Simulation summary

DFT-PBEsol run on C2 Ca1 N2 S2 [P-1, triclinic] (remark: doubtful: it relaxed to a cell whose proportions differ from the given one's by over 8%) finished: calculated largest E_g near the Fermi energy = 3.278 eV, calculated energy of the lowest unoccupied state relative to the highest occupied state = 3.278 eV
DFT (r2SCAN) run on Ag1 Cu3 [P4/mmm, tetragonal], Zn incorporated on the Ag sublattice (Zn_Ag), x_Zn = 25% finished: length of lattice vector a = 2.663 Å, c = 14.33 Å, average distance from the dopant site to its 12 nearest neighbors = 2.668 Å, relative variation of the volume per atom = -1.839 %
DFT (LDA) run on Co8 Ta1 [I4/mmm, tetragonal] finished: mean density of states in a window of roughly ±0.2 eV centred on E_F = 1.244 states/eV per atom, spin polarisation near the Fermi level = -56.42 %, maximum local spin moment = 1.278 Bohr magnetons
HSEsol run on Cd1 Cl2 O1 Pb1(0 1 0) surface [P2₁/c, monoclinic], thickness t = 18.1 Å finished: calculated E_g^dir = 4.425 eV
HSE06+D3 run on Hf1 S1 Se1 [Cm, monoclinic] finished: length of lattice vector a = 13.96 Å, unit-cell parameter b = 3.678 Å, c = 14.15 Å, mass per unit volume = 6.619 g/cc, average nearest-neighbor distance = 2.571 Å, conventional unit cell angle β = 91.19 °
hybrid DFT (HSE06) run on Pb2 S3 Se3 Sn4 [P-3m1, trigonal], Cl incorporated on the Se sublattice (Cl_Se) (next to 6 Sn), 1 in every 9 substituted finished: calculated energy of the lowest unoccupied state relative to the highest occupied state = 0.000 eV
DFT-PBEsol run on Al2 Mo4 Ta1 W1 [R-3m, rhombohedral], neutral Al vacancy (V_Al), pure-element reservoirs, 32-atom supercell (remark: doubtful) finished: formation energy E_f = 2.5 eV
DFT-PBEsol run on Bi2 Ca6 Pd1(10-10) surface [P-62m, hexagonal], thickness t = 21.7 Å finished: mean density of states in a window of roughly ±0.2 eV centred on E_F = 0.637 states/eV per atom
hybrid DFT (HSE06) run on AgCu3Al2 [P3m1] finished: mean density of states in a window of roughly ±0.4 eV centred on E_F = 0.236 states/eV per atom
hybrid DFT (HSE06) run on HgZnSe2 [I-42d], (110) surface, 10.4 Å film finished: ionization potential = 6.0 eV
r²SCAN+SOC run on Al1 Mg1 Pd1 Pt1(1 1 0) surface [F-43m, cubic], thickness t = 4.4 Å finished: work function φ = 4.2 eV
BLYP run on ScFeIrRh [F-43m], (110) surface, 8.7 Å film (remark: doubtful: it includes the strain energy of another functional's geometry) finished: γ_surf = 1.3 J/m2
DD-r²SCANH run on red lead [P4₂/mbc, tetragonal] finished: calculated largest E_g near the Fermi energy = 2.485 eV, calculated energy of the lowest unoccupied state relative to the highest occupied state = 2.485 eV; vs observed: band gap = 2.1 eV (powder, optical)
hybrid DFT (HSE06) run on Hf3 N1 Ti1 [Amm2, orthorhombic] finished: mean density of states in a window of roughly ±0.4 eV centred on E_F = 0.387 states/eV per atom
DFT (r2SCAN) run on Ta2GaC MAX phase [P63/mmc], Cl substituting for C, 1 in 8 finished: mean density of states in a window of roughly ±0.4 eV centred on E_F = 0.342 states/eV per atom
DFT-PBEsol run on Ge4 Ni1 Pt3 Ti4 [R3m, rhombohedral], Co incorporated on the Ni sublattice (Co_Ni), 1 in every 4 substituted finished: substitutional energy = 0.3 eV
DFT (r2SCAN) run on Si3 Ti2 V1(0 1 0) surface [Amm2, orthorhombic], thickness t = 3.7 Å (remark: doubtful) finished: work function φ = 4.5 eV
r²SCAN+D3(BJ) run on Mo1 S1 Se3 W1 [Pm, monoclinic], 2D slab, 1 layer thick finished: formation enthalpy = -0.7 eV per atom
hybrid DFT (HSE06) run on Ba2 Ga4 Pd3 Pt1 [C222, orthorhombic], Zn incorporated on the Pd sublattice (Zn_Pd) (5-fold site), 1 in every 9 substituted finished: mean density of states in a window of roughly ±0.4 eV centred on E_F = 0.429 states/eV per atom
DFT-PBEsol run on Ag5 Al7 [Pm, monoclinic], Pt incorporated on the Ag sublattice (Pt_Ag) (site 4 of 5), 1 in every 10 substituted finished: substitutional energy = -1.9 eV
SCAN run on Mo2 O9 Zn3 [P2₁/m, monoclinic], Ga incorporated on the Mo sublattice (Ga_Mo) (site 2 of 2), 1 in every 4 substituted finished: net μ_spin per cell = 3 Bohr magnetons, maximum local spin moment = 0.714 Bohr magnetons
r²SCAN+SOC run on VW3 [Immm] finished: average volume per atom = 15 Å³/atom
rVV10 run on titanium disulfide [C2/m, monoclinic], 2D slab, 1 layer thick finished: energy of cleavage = 0.4 J/m2
optB88-vdW run on rock-salt hafnium carbide [Fm-3m, cubic], Br incorporated on the C sublattice (Br_C), 1 in every 16 substituted finished: mean density of states in a window of roughly ±0.4 eV centred on E_F = 0.202 states/eV per atom
r²SCAN+D3(BJ) run on ZrRh2Cu [P4/mmm], Pt substituting for Cu, 1 in 8 finished: substitutional energy = -0.8 eV
PBEsol+DMFT run on CrB-type nickel monoboride finished: largest paramagnetic-state d-shell local moment at long times = 0.029 Bohr magnetons, largest instantaneous d-electron local moment = 1.054 Bohr magnetons
DFT (r2SCAN) run on La1 Mn2 Rh3 [P6/mmm, hexagonal], neutral Mn vacancy (V_Mn), periodic cell with 36 atoms finished: mean density of states in a window of roughly ±0.4 eV centred on E_F = 0.717 states/eV per atom, spin polarisation near the Fermi level = 8.63 %, net μ_spin per cell = 42.15 Bohr magnetons, maximum local spin moment = 3.806 Bohr magnetons
hybrid DFT (HSE06) run on Hf2Ga2Al [Fdd2], (100) surface, 4.7 Å film finished: calculated energy gap = 0.0 eV
DFT-PBEsol run on Pb3 Se2 Sn1 Te2 [P1, triclinic] finished: length of lattice vector a = 4.404 Å, unit-cell parameter b = 7.616 Å, c = 7.659 Å
PET-OMat-S (machine-learned potential) run on Co3 Ni3 Zr2 [Pmmm, orthorhombic] finished: average volume per atom = 13 Å³/atom
DFT (r2SCAN) run on vanadium monoselenide [Cmcm, orthorhombic] finished: maximum local spin moment = 2.515 Bohr magnetons
PET-OMat-S (machine-learned potential) run on Be1 Hg3 S2 Te2 [Amm2, orthorhombic] finished: formation enthalpy = -0.2 eV per atom